Calculated properties

Q: What does rev-vdW-DF2 give for ordered GeS0.5Te0.5 [R3m, no. 160] ((0001) in-plane biaxial strain of +1.5%, no out-of-plane cell relaxation)?
A: The computed band gap is 0.65 eV.

Q: What does Tersoff (force field) give for wurtzite BeO [P63mc] (-1% biaxial strain in the (0001) plane)?
A: The volume is 7.3 Å³/atom.
Measurements on unstrained BeO (P63mc) find a volume of 6.90 Å³/atom (diffraction).

Task: estimate the DFT (r2SCAN) result for L12 ScAl3 ((111) in-plane biaxial strain of +2.4%, no out-of-plane cell relaxation).
Answer: resistivity times mean free path, ρλ (in the basal plane) 13.44 10⁻¹⁶ Ω m², resistivity times mean free path, ρλ (along c) 13.61 10⁻¹⁶ Ω m², energy relative to the unstrained cell 13.58 meV/atom and mean in-plane stress, positive in tension 5.043 GPa

Task: estimate the PBE+D3(BJ) result for Cu2O [Pn-3m, no. 224] (+1% uniaxial deformation along [001]) (remark: without LO-TO splitting).
Answer: highest zone-center phonon 644 cm-1
Experiment gives unstrained Cu2O (Pn-3m) a highest zone-centre phonon of 79 meV, or 637 cm⁻¹ (Γ4- (Γ15-) mode).

Task: estimate the PET-OMAD-S (machine-learned potential) result for MgAg2Al [Fm-3m, no. 225].
Answer: shear modulus (Hill average) 25.59 GPa, Young's modulus (Hill average) 69.74 GPa, elastic constant C11 94.60 GPa, elastic constant C12 79.66 GPa, elastic constant C44 54.51 GPa and Poisson's ratio (Hill average) 0.363

Task: estimate the DFT-PBEsol result for AlP [F-43m, no. 216] (using the AlAs cell parameters).
Answer: mean distance to the nearest neighbour 2.460 Å and mean distance from the P site to its 4 nearest neighbours 2.460 Å

Task: estimate the DFT (r2SCAN) result for B2 YZn (+3% uniaxial deformation along [001]).
Answer: volume 22.9 Å³/atom
When unstrained YZn (Pm-3m) is measured, the volume is 22.56 Å³/atom (diffraction).

Task: estimate the PET-OMAD-S (machine-learned potential) result for YZnPb [F-43m, no. 216].
Answer: shear modulus (Hill average) 12.20 GPa, Young's modulus (Hill average) 34.06 GPa, elastic constant C11 81.59 GPa, elastic constant C12 41.12 GPa, elastic constant C44 8.58 GPa and Poisson's ratio (Hill average) 0.396